Computed values

C16 Zr2Ni (I4/mcm), -4.5% uniaxial strain along [100]; PET-MAD-S 1.6 (machine-learned potential); volume 18 A^3/atom [measured: unstrained Zr2Ni (I4/mcm): volume = 18.47 Å³/atom (diffraction)]
rock-salt RbH, -2% biaxial strain in the (001) plane; DFT-LDA; volume 24 A^3/atom [measured: unstrained RbH (Fm-3m): volume = 27.50 Å³/atom (diffraction)]
HfSiO4 (I4_1md, No. 109), at 15 GPa; MACE-MPA-0 (machine-learned potential); volume 10 A^3/atom [measured: HfSiO4 (I41/amd) at ambient pressure: volume = 10.73 Å³/atom (diffraction)]
Hf2ZrGeO8 (P-4m2), at 1.5 GPa; DFT (PBE); volume 11 A^3/atom
Zr3AlN (Cmcm, No. 63), -1% biaxial strain in the (001) plane; DFT (PBE); volume 17 A^3/atom
HfZrNbN3 (Imm2, No. 44); revPBE; volume 12 A^3/atom
Cu3In2AlO6 (C2/m, No. 12), +1% biaxial strain in the (001) plane; SevenNet-0 (machine-learned potential); volume 13 A^3/atom
Au2CoSn (Fm-3m, No. 225); rSCAN; volume 18 A^3/atom
Co3Al4 (C2/m, No. 12); DFT (PBEsol); volume 12 A^3/atom
Bi2Sb2S3Te3 (Cm), -0.75% uniaxial strain along [010]; PET-MAD-S 1.6+D3(BJ) (machine-learned potential); volume 29 A^3/atom
ordered Mg0.5Zn0.5SiN2 (Pc, No. 7), +1.2% uniaxial strain along [010]; DFT (PBEsol); volume 11 A^3/atom
TiO2-II (Pbcn), -1% uniaxial strain along [001]; GFN1-xTB (tight binding); volume 9 A^3/atom [measured: unstrained TiO2 (P42/mnm): volume = 10.40 Å³/atom (diffraction)]
Na2S (P63/mmc); DFT (r2SCAN); volume 20 A^3/atom [measured: Na2S (Fm-3m): volume = 23.39 Å³/atom (diffraction)]
MnCo3PbSn3 (R3, No. 146); DFT (PBEsol); volume 16 A^3/atom
Zr5C2N3 (R-3m, No. 166), +1.2% biaxial strain in the (0001) plane; SevenNet-l3i5 (machine-learned potential); volume 13 A^3/atom
CaCrO4 (I4_1/amd, No. 141), -1.5% biaxial strain in the (001) plane; DFT (PBE); volume 14 A^3/atom [measured: unstrained CaCrO4 (I41/amd): volume = 13.89 Å³/atom (diffraction)]
Dy2Mn4NiSi4 (C2/m); DFT (PBE); volume 15 A^3/atom
cubic Sc2O3 (Ia-3); SevenNet-l3i5+D3(BJ) (machine-learned potential); volume 12 A^3/atom [measured: volume = 11.92 Å³/atom (diffraction)]
Mn3Co2Ni (P-3m1, No. 164); DFT (PBE); volume 12 A^3/atom
Au2PdInSn4 (P2/m, No. 10); DFT (r2SCAN); volume 24 A^3/atom
ordered MoVS2.5Se1.5 (P3m1, No. 156), +0.8% uniaxial strain along [1-100]; PBE+D3(BJ); volume 18 A^3/atom
In3PAs2 (Imm2, No. 44); DFT (PBEsol); volume 27 A^3/atom
Zr2FeNi3 (R-3m, No. 166); DFT (PBEsol); volume 13 A^3/atom
HfNb3O8 (Immm, No. 71), -1% biaxial strain in the (001) plane; DFT (PBE); volume 12 A^3/atom